| crystal | space group | case | theory | remark | theoretical band gap [eV] | experiment |
|---|---|---|---|---|---|---|
| monoclinic CaSnCl4 | C2/m | cell parameters taken from CaSnBr4 | HSE06 | - | 3.88 | - |
| tetragonal Cu2GaBS4 | I-4 | - | r2SCAN | - | 2.20 | - |
| orthorhombic ZnSnN2 | Pna21 | - | HSE06 | - | 1.41 | - |
| tetragonal Sr2K2NiO2Se2 | I4/mmm | - | PBEsol | - | 0.00 | - |
| cubic V6In2N | Fm-3m | - | LDA | - | 0.00 | - |
| HfZrSn2S8 | Cm | - | HSE06+D3(BJ) | - | 1.92 | - |
| orthorhombic MoRu | Pmma | - | HSE12s | - | 0.00 | Mo0.5Ru0.5 (alloy): band gap 0 eV (a metal, no gap) |
| orthorhombic WAu | Cmme | - | LDA | - | 0.00 | - |
| monoclinic CuIrS2 | P21/m | - | HSE06 | doubtful | 2.03 | - |
| trigonal Hf2Zr2CN3 | P-3m1 | - | OFR2 | - | 0.00 | - |
| Ca2AuNi2 | Immm | - | HSE06 | - | 0.00 | - |
| GaPO4 | I-4 | +0.5% uniaxial strain along [110] | r2SCAN | - | 5.52 | unstrained GaPO4 (P3121): band gap 7.1 eV |
| alpha-MgCl2 | R-3m | - | rVV10 | - | 5.15 | band gap 9.2 eV |
| tetragonal Ti2PdNiZn2In2 | P-4m2 | cell parameters taken from Zr2PdNiZn2In2 | HISS | - | 0.00 | - |
| Li3TaO4 | C2/m | -2% biaxial strain in the (001) plane | DSH | - | 5.28 | unstrained Li3TaO4 (alloy, Fm-3m): band gap 4.65 eV |
| rhombohedral BaCdSe2O6 | R-3 | - | r2SCANh+SOC | - | 5.31 | - |
| monoclinic CsRbOsO2F4 | Cm | biaxially strained by +3% in the (001) plane, cell otherwise fixed | B1WC | - | 2.96 | - |
| tetragonal Ga4SnBi2Se | I-42m | - | LDA | - | 0.00 | - |
| trigonal Hf2N2S | P-3m1 | ε_[0001] = +1.5%, uniaxial | PBE0 | - | 2.44 | - |
| tetragonal InGaN2 | P-4m2 | biaxially strained by +2% in the (100) plane, cell otherwise fixed | SCAN0 | - | 1.94 | In0.5Ga0.5N (alloy, wurtzite, P63mc): band gap 1.75 eV (film, 295 K, optical absorption) |
| orthorhombic HfTaN | Cmmm | - | HISS | - | 0.00 | - |
| orthorhombic InGa3PBi3 | Pmm2 | - | SCAN | - | 0.00 | - |
| YAuTe2 | R-3m | - | HSE06 | - | 1.64 | - |
| tetragonal FrIn2Cl3 | I4/mmm | - | DD-PBE0 | - | 4.05 | - |
| cubic TiRu7 | Fm-3m | - | r2SCAN+rVV10 | - | 0.00 | - |
| orthorhombic Sc2BiSbO8 | Cmmm | - | PBE0-1/3 | - | 3.56 | - |
| AlSnGe2C3N | Pm | - | HISS | - | 2.66 | - |
| Zr2AuAs4 | P-4m2 | on the lattice of Zr2CuAs4 | HSE12s+SOC | - | 0.00 | - |
| hexagonal NaAlAsH | P63mc | - | LDA | - | 1.92 | - |
| zinc-blende SiGe | F-43m | (111) plane strained biaxially by +1% | LDA | - | 0.48 | Si0.5Ge0.5 (alloy, amorphous): optical gap 1.43 eV (film, hydrogenated a-Si,Ge:H, about 50 at.% Ge, magnetron sputtered, Tauc plot) |
| tetragonal GaAs | P42/mnm | (001) plane strained biaxially by +2.4% | r2SCAN0 | - | 1.90 | unstrained GaAs (phase not stated): band gap 1.42 eV (crystalline material) |
| trigonal GeSi4C5 | P3m1 | - | AK13 | - | 2.19 | - |